evGW0@PBEsol predicts that orthorhombic GeClI [Pnma] has a theoretical band gap of 3.65 eV.
DD-r²SCANH gives tetragonal ordered In0.8Al0.2P [I-4] a theoretical band gap of 2.07 eV. Experimentally, In0.8Al0.2P (P63mc) has a band gap of 1.8 eV (nanostructure, 300 K, broad cathodoluminescence peak assigned to the shell).
hybrid DFT (HSE06) gives monoclinic cuprous aluminum tetrachloride [C2] a theoretical band gap of 4.67 eV. In experiments on CuAlCl4 (P-42c), the optical gap is 4.3 eV (powder, diffuse reflectance edge).
HISS predicts that Lu4C3 [I-43d] (on the lattice of Sc4C3) has a theoretical band gap of 0.81 eV.
HSE12 predicts that trigonal BaLaZn2In2 [P-3m1] has a theoretical band gap of 0.00 eV.
r²SCAN+SOC gives monoclinic CdInGaSe2Te2 [C2] (under 1 GPa pressure) a theoretical band gap of 1.31 eV.
DFT (PBEsol) predicts that hexagonal Y2ScAl6 [P6/mmm] has a theoretical band gap of 0.00 eV.
DFT-LDA gives SrMgPdGe2 [I-4m2] (+1.5% shear strain between [100] and [001]) a theoretical band gap of 0.00 eV.
GW (G0W0 from PBE) gives cubic MgHfIrAl [F-43m] a theoretical band gap of 1.45 eV.
HSE06+D3 predicts that monoclinic gold monosulfide [C2/m] (-2.25% biaxial strain parallel to (100), zero out-of-plane strain) has a theoretical band gap of 1.34 eV.
hybrid DFT (HSE06) gives rhombohedral barium hexafluoroplumbate [R-3m] a theoretical band gap of 5.31 eV.
hybrid DFT (HSE06) gives W3VC4 [Cmm2] a theoretical band gap of 0.00 eV.